Calculated properties

| compound | symmetry | case | functional | average volume per atom [Å³ per atom] | measured |
|---|---|---|---|---|---|
| BrCuTe₂ | P2₁/c | - | PBE+D3(BJ) | 27.5 | volume = 28.44 Å³/atom (diffraction) |
| HfTe₆TiZr | P3m1 | - | PBE+D3(BJ) | 27.3 | - |
| As₅Ga₄In | I-4m2 | (110) in-plane biaxial strain of -3% | GFN1-xTB (tight binding) | 23.5 | - |
| Cs2RbInF6 | Fm-3m | - | PET-OMAD-S (machine-learned potential) | 21.0 | - |
| rock-salt strontium sulfide | Fm-3m | external pressure of 3 GPa | PET-OMat-S (machine-learned potential) | 26.4 | SrS (Fm-3m) at ambient pressure: volume = 27.26 Å³/atom (diffraction) |
| ClCsI₂Sn | P4/mmm | - | MACE-MPA-0 (machine-learned potential) | 44.6 | - |
| o-hafnium oxide | Pca2₁ | - | DFT (PBE) | 11.3 | HfO2 (P21/c): volume = 11.53 Å³/atom (diffraction) |
| Ge₅SiTi₁₀ | Amm2 | (100) in-plane biaxial strain of +1% | DFT (PBEsol) | 15.8 | - |